Simulation summary

CuAg3I4 in P-43m was studied in PBE, where its me* equals 0.17 m_0.

half-Heusler NiSbSc (-0.5% biaxial strain in the (111) plane) was studied in AM05, where its me* equals 0.84 m_0.

Al2PSb in P-4m2, tetragonal was studied in SCAN, where its me* equals 0.27 m_0.

When unstrained SiC (3C, F-43m) is measured, the electron mass is 0.32 m_e (conductivity). Within GFN1-xTB (tight binding), 3C-SiC in F-43m (-0.5% biaxial strain in the (001) plane) is found to have a me* of 0.43 m_0.

Within rSCAN, OsAs2 in Pnnm (on the lattice of FeAs2) is found to have a me* of 0.56 m_0.

Within PBEsol, Cu3Sc2GaO6 in C2/m (remark: doubtful) is found to have a me* of 0.68 m_0.

LaO3Sc in P-6m2, hexagonal was studied in PBEsol, where its me* equals 0.52 m_0.

AlB2N3 in I-4m2, tetragonal (+1.6% biaxial strain in the (001) plane) was studied in revPBE, where its me* equals 0.40 m_0.

Within optB86b-vdW, CGe in R-3m, rhombohedral is found to have a me* of 0.31 m_0.

Within optB86b-vdW, rocksalt SSr (-0.5% uniaxial strain along [001]) (remark: doubtful) is found to have a me* of 0.41 m_0.

GeMgN2 in P3m1, trigonal (+3% biaxial strain in the (0001) plane) was studied in r²SCAN (remark: doubtful: the gap is so narrow that the bands may be inverted), where its me* equals 0.10 m_0.

Within rSCAN, rock-salt CsH in Fm-3m is found to have a me* of 0.46 m_0.

Within r²SCAN+rVV10, Al2O7Rb2Sb2 in P-3m1, trigonal (on the lattice of K2Sb2Al2O7) is found to have a me* of 0.65 m_0.

Within TPSS, CuAu-ordered AlGaN2 in P-4m2, tetragonal is found to have a me* of 0.24 m_0.

Experiment gives Cu2O (Pn-3m) an electron mass of 0.99 m_e (cuprite, polaron mass, uncorrected). Cu2O in Pn-3m was studied in TPSS, where its me* equals 0.93 m_0.

Within GLLB-SC, hexagonal Li3Sb in P63/mmc, hexagonal is found to have a me* of 0.30 m_0.

antifluorite Li2Se in Fm-3m, cubic was studied in PBE, where its me* equals 0.37 m_0.

Within PBE, ZnSiN2 in R-3m is found to have a me* of 0.43 m_0.

In experiments on O2Sn (P42/mnm) at ambient pressure, the electron mass is 0.3 m_e (density-of-states). Within PBE, rutile O2Sn in P42/mnm, tetragonal (at 8 GPa) is found to have a me* of 0.20 m_0.

CaGeN2 in R-3m, rhombohedral was studied in r²SCAN, where its me* equals 0.33 m_0.

K3AuO in Pm-3m (-1.5% biaxial strain in the (001) plane) was studied in PBEsol+D3 (remark: doubtful), where its me* equals 0.29 m_0.

Within mBJ, Zr2N2S in P-3m1 (-1% biaxial strain in the (0001) plane) is found to have a me* of 0.44 m_0.

InN2Sc in R-3m, rhombohedral was studied in r²SCAN, where its me* equals 0.47 m_0.

Measurements on CdSe (F-43m) find an electron mass of 0.119 m_e (film, doped, 10.5 nm, 4.2 K, cyclotron resonance). Within PBEsol+D3(BJ), zincblende CdSe (+0.8% biaxial strain in the (111) plane) is found to have a me* of 0.04 m_0.

Within PBE, BaPb3Se4 in Pm-3m, cubic is found to have a me* of 0.14 m_0.

Within PBEsol+D3(BJ), Al2AsGaP2 in P3m1, trigonal is found to have a me* of 0.32 m_0.

Within PBEsol, Al2AsSb in P-4m2, tetragonal (at 4 GPa) is found to have a me* of 0.17 m_0.

Within PBEsol, Zn2SeTe in P-4m2 (+3% uniaxial strain along [001]) is found to have a me* of 0.08 m_0.

Ruddlesden-Popper O4Sr2Ti was studied in r²SCAN (remark: doubtful), where its me* equals 0.65 m_0.

As measured, GaP (F-43m) has an electron mass of 0.25 m_e (n-type, cyclotron mass, B along [100], pulsed-field cyclotron resonance). cubic GaP was studied in RPBE+D3+SOC, where its me* equals 0.31 m_0.

When OSr (Fm-3m) is measured, the electron mass is 0.77 m_e (polaron, Hall mobility). Within PBEsol, rocksalt OSr is found to have a me* of 0.50 m_0.

Na3LiTe2 in Pn-3m was studied in PBEsol, where its me* equals 0.22 m_0.